monoclinic Ba2Ag5LaSe5S in Cm, biaxially strained by -1% in the (010) plane by r2SCAN => total (electronic + ionic) dielectric constant 14.4
ZnTe, sheared by +4.5% between the [001] and [110] axes by r2SCAN => total (electronic + ionic) dielectric constant 10.6 [experiment: unstrained ZnTe (cubic, F-43m): static permittivity 10.4 (300 K)]
tetragonal Na2GeMoN4 in I-4, under uniaxial strain of -0.8% in the [001] direction by PBEsol => total (electronic + ionic) dielectric constant 13.3
tetragonal CsCuC2 in P4_2/mmc, under uniaxial strain of -0.75% in the [110] direction by r2SCAN => total (electronic + ionic) dielectric constant 6.7
MgSiF6 in Fm-3m by N12 => total (electronic + ionic) dielectric constant 4.2
orthorhombic tridymite (SiO2) in C2221 by PBEsol => total (electronic + ionic) dielectric constant 4.0 [experiment: SiO2 (amorphous, quartz glass): static permittivity 3.8]
triclinic AgZn3InS5 in P1, under 3 GPa by r2SCAN => total (electronic + ionic) dielectric constant 8.5
tetragonal SrCaO2 in P-4m2 by r2SCAN => total (electronic + ionic) dielectric constant 6.8
rhombohedral CsAlSbH in R3m by PBEsol => total (electronic + ionic) dielectric constant 9.7
thortveitite (Sc2Si2O7), biaxially strained by -3% in the (100) plane by PBEsol => total (electronic + ionic) dielectric constant 10.3
monoclinic MgLa2TiO6 in C2/m by r2SCAN => total (electronic + ionic) dielectric constant 35.2 [experiment: MgLa2TiO6 (complex perovskite, P21/c): static permittivity 27.6 (at microwave frequency)]
hexagonal SrCaNCl in P6_3mc by PBEsol => total (electronic + ionic) dielectric constant 14.6
monoclinic Tl2HSBr in P2_1/m by PBEsol => total (electronic + ionic) dielectric constant 31.2
monoclinic Sr2CdO2Br2 in C2/m by r2SCAN+D3(BJ) => total (electronic + ionic) dielectric constant 10.1
chalcopyrite AgGaS2 in I-42d, +1.5% uniaxial strain along [001] by PBEsol (remark: doubtful) => total (electronic + ionic) dielectric constant 10.3 [experiment: unstrained AgGaS2 (I-42d): static permittivity 8.41 (average over crystal directions)]
tetragonal Be2CuGaS4 in I-42m by r2SCAN => total (electronic + ionic) dielectric constant 8.4